DFT results

| Compound | Space group | Functional | Volume per atom [Å³ per atom] | measured |
|---|---|---|---|---|
| lithium metathioborate (LiBS2) | Pna21 | DFT-r2SCAN | 14.9 | - |
| CuMoTe2Cl | P-3m1 | r²SCAN+rVV10 | 23.0 | - |
| HfIrSi (hafnium iridium silicide) | P-62m | DFT-r2SCAN | 15.6 | - |
| Pt-Zn-Bi compound Pt2ZnBi2 | Immm | DFT-r2SCAN | 21.0 | - |
| disodium peroxide (Na2O2) | Immm | DFT-PBE | 13.6 | Na2O2 (P-62m): volume = 12.48 Å³/atom (diffraction) |
| Zr4TaGa2C3 (zirconium tantalum gallium carbide) | R3m | DFT-PBE | 15.8 | - |
| RbCoI4 (rubidium cobalt iodide) | P-1 | r²SCAN+U+rVV10 | 41.7 | - |
| SrV2F6 (strontium vanadium fluoride) | C2/m | DFT-r2SCAN | 15.3 | - |
| RbMnO2 (rubidium manganese oxide) | I-42d | DFT-PBE | 17.0 | - |
| La4Bi3 | I-43d | DFT-r2SCAN | 34.9 | - |
| Sr-Ca-Cd compound Sr7Ca5Cd4 | P4mm | DFT-r2SCAN | 40.6 | - |
| Li-Mn-Ga-Sn compound LiMn6Ga4Sn2 | Amm2 | DFT-r2SCAN | 16.4 | - |
| Nb-V-Ga compound Nb2VGa | P42/mmc | DFT-PBE | 16.3 | - |
| KTaWO6 (potassium tantalum tungsten oxide) | R3 | DFT-r2SCAN | 16.3 | - |
| PbBiS2F | P4/nmm | vdW-DF3-opt2 | 22.7 | - |
| Ba2Hf3O8 | Cmmm | DFT-PBE | 14.6 | - |
| WMoO3 (tungsten molybdenum oxide) | R3c | r²SCAN+U | 12.0 | - |
| tungsten(III) fluoride (WF3) | Pnma | r²SCAN+U+rVV10 | 14.1 | - |
| NiIrO3 | P-1 | DFT-r2SCAN | 10.3 | - |
| Ca2CdP2 (calcium cadmium phosphide) | Cmc21 | DFT-r2SCAN | 23.8 | volume = 23.95 Å³/atom (296 K, diffraction) |
| ZrH2I2 | C2/m | optB86b-vdW | 25.1 | - |
| V3O6(AsO4) | P-4m2 | r²SCAN+rVV10 | 12.3 | - |
| Eu-Ir-Zn compound EuIrZn2 | Cmcm | DFT-r2SCAN | 19.5 | - |
| Ti-Ru compound Ti3Ru | Pm-3n | DFT-PBE | 15.8 | - |
| Ca3GdSbTe3 | Pm-3m | DFT-r2SCAN | 31.9 | - |
| K3Au(CN)2 | P-3m1 | DFT-r2SCAN | 26.5 | - |
| HfVAs | Pnma | DFT-r2SCAN | 16.1 | - |
| LaTeBr | P4/nmm | r²SCAN+rVV10 | 30.5 | - |
| Zr4Co4Si7 (zirconium cobalt silicide) | I4/mmm | DFT-r2SCAN | 13.9 | - |
| HgSnF8 (mercury tin fluoride) | Cmmm | optB86b-vdW | 15.1 | - |
| RbSnAsSe3 | Cm | r²SCAN+rVV10 | 31.8 | - |
| BaPbSiO3(SeO3) | P1 | DFT-r2SCAN | 16.6 | - |